formula, symmetry, system, method, remark, result, experimental value
monoclinic hafnium oxide, -, -, r2SCAN, -, "share of the positive part of the expansion at 300 K that modes with a negative Grüneisen parameter cancel, by r2SCAN 0.00 %; mean linear thermal expansion at 300 K in the full quasi-harmonic approximation by r2SCAN 5.8 10⁻⁶/K; highest thermal expansion in any direction at 300 K by r2SCAN 10.7 10⁻⁶/K; lowest thermal expansion in any direction at 300 K by r2SCAN 1.9 10⁻⁶/K; thermal expansion along the least expanding axis at 300 K by r2SCAN 1.9 10⁻⁶/K", "linear thermal expansion coefficient = 6.5 10⁻⁶/K (monoclinic, 273 to 673 K)"
GaFe3Si2, "P6/mmm, #191", (20-21)-oriented surface, r2SCAN, -, work function 4.58 eV, -
Ti2CaSrO6, "Cmcm, #63", -, r2SCAN+rVV10, -, shear modulus 110 GPa; Young's modulus 278 GPa, -
Mn7F16, "C2/m, #12", -, r2SCAN, -, density 3.80 g/cm³; energy above competing phases 17 meV/atom; cohesive energy 4.46 eV/atom, -
As4S5 (tetraarsenic pentasulfide), "P21, #4", -, r2SCAN+rVV10, -, shear modulus 7 GPa; Young's modulus 16 GPa, -
RbBiZnTe3, Cmcm, -, r2SCAN+rVV10, -, net magnetic moment 0.00 μB per atom, -
PdCa4O6, "R-3c, #167", -, r2SCAN+rVV10, -, volume 12.5 Å³ per atom, -
Nb8Fe3MnO24, "P2, #3", -, r2SCAN+U, -, bulk modulus 154 GPa, -
Ge5Te6, "C2/m, #12", (11-1)-oriented surface, r2SCAN+D4, -, surface energy 0.33 J/m², -
Ga3InO6, "Cm, #8", -, r2SCANh, -, volume 11.6 Å³ per atom, -
Ti4BaSe8, "R-3m, #166", -, r2SCAN+rVV10, -, "spin polarisation of the current, negative for the minority spin 89 %; root-mean-square Fermi velocity 2.28 10⁵ m/s; lowest plasma frequency of any direction 0.36 eV; resistivity times mean free path 41.3 10⁻¹⁶ Ω m²; resistivity times mean free path, along the best axis 28.1 10⁻¹⁶ Ω m²; resistivity times mean free path, along the worst axis 711.8 10⁻¹⁶ Ω m²", -
LiSbO3, R3c, (11-20) surface, r2SCAN, -, ionization potential 7.56 eV, -
Nd6CaSe8, "Fm-3m, #225", -, "phonons alone in r2SCAN, at 300 K", -, mean free path of electrons at 300 K in r2SCAN 7.4 nm, -
BeAg2SiS4, "I-4, #82", -, DD-r2SCANH with spin-orbit coupling, -, excess of the least direct gap over the band gap by DD-r2SCANH 0.15 eV, -
Cu2AgAsS4, "Pmn21, #31", temperature: 300, Boltzmann equation in r2SCAN, -, "mean lattice thermal conductivity at 300 K by the Boltzmann equation in r2SCAN 1.38 W/(m K); mean width of the phonons, as a share of their frequency, at 300 K by the Boltzmann equation in r2SCAN 4.52 %; share of the lattice thermal conductivity that is tunnelling between modes at 300 K by the Boltzmann equation in r2SCAN 9.92 %", -
RuAuBe2, Fm-3m, -, r2SCAN+rVV10, -, net magnetic moment 0.00 μB per atom, -
TbTi2Ga4, I4/mmm, -, PBEsol, 4f moments left out, net magnetic moment 0.00 μB per atom, -
AuZnCsSe2, "Cmme, #67", "temperature: 900, carriers: electrons, doping: 19", "AMSET, without screening, in r2SCAN with spin-orbit coupling", -, mobility of electrons at 900 K by AMSET 6 cm²/(V s); Seebeck coefficient with 10¹⁹ electrons per cm³ at 900 K by AMSET -468 μV/K; peak power factor with electrons at 900 K by AMSET 10.1 μW/(cm K²), -
CrTaO4 (chromium tantalate), "I41md, #109", -, HSE06, -, calculated least direct gap 4.04 eV; calculated band gap with spin-orbit coupling 4.00 eV, "CrTaO4 (alloy, P42/mnm): band gap = 2.82 eV (UV-vis diffuse reflectance)"
Ta3AgO8, "Ibam, #72", -, r2SCAN, -, volume 11.1 Å³ per atom, -
HgAg2GeTe2S2, "C2, #5", -, r2SCAN, -, density 6.19 g/cm³; energy above competing phases 44 meV/atom; cohesive energy 2.76 eV/atom, -
WTi4N4, "I4/m, #87", -, r2SCAN, -, shear modulus 185 GPa; Young's modulus 456 GPa, -
CuK2Sb, "Cmcm, #63", -, HSE06, -, calculated least direct gap 1.98 eV, -
Zn3MgO4, "Pmn21, #31", (110)-oriented surface, r2SCAN+rVV10, -, surface energy 1.37 J/m², -